First-principles data

compound	space group	case	measured	functional	remark	result
fcc calcium	-	-	shear modulus 7.36 GPa (fcc, 298 K, annealed), Young's modulus 20 GPa (fcc), C11 22.8 GPa (single crystal), C12 16 GPa (single crystal)	DFT-PBE	-	density of states N(E) averaged over approximately EF ± 0.2 eV 1.309 states/eV per atom; average band velocity magnitude at EF 3.841 10⁵ m/s; Voigt–Reuss–Hill shear modulus 7.87 GPa; Hill-averaged Young's modulus 20.51 GPa; C11 21.93 GPa; C12 14.99 GPa
WSiC2	P3m1	-	-	r2SCAN+D3(BJ)-ATM	-	density of states N(E) averaged over approximately EF ± 0.2 eV 0.342 states/eV per atom
C2HfW	P-3m1	-	-	DFT-PBEsol	-	density of states N(E) averaged over approximately EF ± 0.2 eV 0.422 states/eV per atom; average band velocity magnitude at EF 3.940 10⁵ m/s; direction-averaged Drude plasma frequency 4.017 eV; in-plane Drude plasma frequency 3.933 eV; intraband plasma frequency ωp (E ∥ c) 4.179 eV; direction-averaged resistivity scaling figure of merit (ρ0λ) 12.75 10⁻¹⁶ Ω m²
NbTiN2	P-6m2	-	-	DFT (LDA)	-	density of states N(E) averaged over approximately EF ± 0.2 eV 0.445 states/eV per atom; average band velocity magnitude at EF 3.827 10⁵ m/s
LaInGe	P63/mmc	-	-	DFT-r2SCAN	-	density of states N(E) averaged over approximately EF ± 0.2 eV 0.311 states/eV per atom
CdPt	P4/mmm	-	-	DFT-r2SCAN	-	density of states N(E) averaged over approximately EF ± 0.2 eV 0.257 states/eV per atom
Ti3WAl2C2	P3m1	-	-	DFT-PBEsol	-	density of states N(E) averaged over approximately EF ± 0.2 eV 0.355 states/eV per atom
Cu	Fm-3m	-	plasma energy 9 eV (approximate, Drude plasma energy)	rVV10	-	density of states N(E) averaged over approximately EF ± 0.2 eV 0.307 states/eV per atom; average band velocity magnitude at EF 10.90 10⁵ m/s; direction-averaged Drude plasma frequency 8.889 eV; direction-averaged resistivity scaling figure of merit (ρ0λ) 6.829 10⁻¹⁶ Ω m²
Li	Im-3m	-	plasma energy 6.4 eV (by fitting optical data)	DFT-r2SCAN	-	density of states N(E) averaged over approximately EF ± 0.2 eV 0.437 states/eV per atom; average band velocity magnitude at EF 9.311 10⁵ m/s; direction-averaged Drude plasma frequency 6.963 eV; direction-averaged resistivity scaling figure of merit (ρ0λ) 9.662 10⁻¹⁶ Ω m²
TiRhCoAl	P4mm	-	-	WC	-	density of states N(E) averaged over approximately EF ± 0.2 eV 0.631 states/eV per atom; average band velocity magnitude at EF 2.669 10⁵ m/s
Mo2W	I4/mmm	-	-	PBEsol+SOC	-	density of states N(E) averaged over approximately EF ± 0.2 eV 0.558 states/eV per atom; average band velocity magnitude at EF 7.161 10⁵ m/s
hcp magnesium	-	-	shear modulus 16.5 GPa (hcp), Young's modulus 45 GPa (hexagonal), C11 59.4 GPa (hcp, single crystal, 300 K), C12 24.9 GPa (single crystal), C13 21.57 GPa (hcp, single crystal, 298 K, adiabatic)	DFT-PBE	-	density of states N(E) averaged over approximately EF ± 0.2 eV 0.422 states/eV per atom; Voigt–Reuss–Hill shear modulus 20.68 GPa; Hill-averaged Young's modulus 51.64 GPa; C11 57.03 GPa; C12 18.82 GPa; C13 21.93 GPa
D022-Ga3Ti	-	-	-	DFT-PBE	-	density of states N(E) averaged over approximately EF ± 0.2 eV 0.377 states/eV per atom; average band velocity magnitude at EF 5.369 10⁵ m/s
silver	-	-	-	PBE+SOC	-	density of states N(E) averaged over approximately EF ± 0.2 eV 0.268 states/eV per atom; average band velocity magnitude at EF 14.23 10⁵ m/s
nickeline (nickel arsenide)	P63/mmc	-	-	DFT-r2SCAN	-	density of states N(E) averaged over approximately EF ± 0.2 eV 0.471 states/eV per atom; average band velocity magnitude at EF 6.352 10⁵ m/s; direction-averaged Drude plasma frequency 6.694 eV; in-plane Drude plasma frequency 6.576 eV; intraband plasma frequency ωp (E ∥ c) 6.924 eV; direction-averaged resistivity scaling figure of merit (ρ0λ) 8.473 10⁻¹⁶ Ω m²
gold	-	-	-	DFT (LDA)	-	density of states N(E) averaged over approximately EF ± 0.2 eV 0.285 states/eV per atom; average band velocity magnitude at EF 13.33 10⁵ m/s
rhombohedral silver antimony telluride	-	-	-	rSCAN	doubtful	density of states N(E) averaged over approximately EF ± 0.2 eV 0.185 states/eV per atom
CuNiSn	I4mm	-	-	revPBE	-	density of states N(E) averaged over approximately EF ± 0.2 eV 0.381 states/eV per atom; average band velocity magnitude at EF 7.313 10⁵ m/s
Pd2AuInSn	P3m1	-	-	DFT-PBEsol	-	density of states N(E) averaged over approximately EF ± 0.2 eV 0.389 states/eV per atom; Voigt–Reuss–Hill shear modulus 33.93 GPa; Hill-averaged Young's modulus 93.51 GPa; C11 179.2 GPa; C12 115.3 GPa; C13 88.74 GPa
L12 Pt3In	Pm-3m	-1% biaxial strain in the (001) plane	-	DFT-PBE	-	density of states N(E) averaged over approximately EF ± 0.2 eV 0.726 states/eV per atom; average band velocity magnitude at EF 4.015 10⁵ m/s
palladium	-	+2.4% uniaxial strain along [001]	unstrained Pd (Fm-3m): plasma energy 5.5 eV, plasma energy 5.46 eV (Drude fit by eye to infrared optical constants)	DFT (LDA)	-	density of states N(E) averaged over approximately EF ± 0.2 eV 2.128 states/eV per atom; average band velocity magnitude at EF 3.003 10⁵ m/s; direction-averaged Drude plasma frequency 7.477 eV; in-plane Drude plasma frequency 7.486 eV; intraband plasma frequency ωp (E ∥ c) 7.459 eV; direction-averaged resistivity scaling figure of merit (ρ0λ) 3.987 10⁻¹⁶ Ω m²
CsCl-type CaPd	-	-	-	DFT-PBE	-	density of states N(E) averaged over approximately EF ± 0.2 eV 0.406 states/eV per atom; Voigt–Reuss–Hill shear modulus 20.90 GPa; Hill-averaged Young's modulus 55.77 GPa; C11 75.52 GPa; C12 46.34 GPa; C44 26.59 GPa
rock-salt ZrN	Fm-3m	at 8 GPa	ZrN (Fm-3m): plasma energy 8.07 eV (at room temperature, by spectroscopic ellipsometry, on an epitaxial film)	optB88-vdW	-	density of states N(E) averaged over approximately EF ± 0.2 eV 0.330 states/eV per atom; average band velocity magnitude at EF 10.25 10⁵ m/s; direction-averaged Drude plasma frequency 8.854 eV; direction-averaged resistivity scaling figure of merit (ρ0λ) 6.588 10⁻¹⁶ Ω m²
tungsten	-	-3% biaxial strain in the (001) plane, other dimensions held	W (Im-3m): product of resistivity and mean free path 10.1 10⁻¹⁶ Ω m² (film, by Fuchs' model, Fuchs-Sondheimer fit of resistivity against thickness); unstrained W (Im-3m): plasma energy 6.2 eV (295 K, Drude fit)	DFT-r2SCAN	-	density of states N(E) averaged over approximately EF ± 0.2 eV 0.402 states/eV per atom; average band velocity magnitude at EF 9.101 10⁵ m/s; direction-averaged Drude plasma frequency 8.191 eV; in-plane Drude plasma frequency 8.257 eV; intraband plasma frequency ωp (E ∥ c) 8.057 eV; direction-averaged resistivity scaling figure of merit (ρ0λ) 7.795 10⁻¹⁶ Ω m²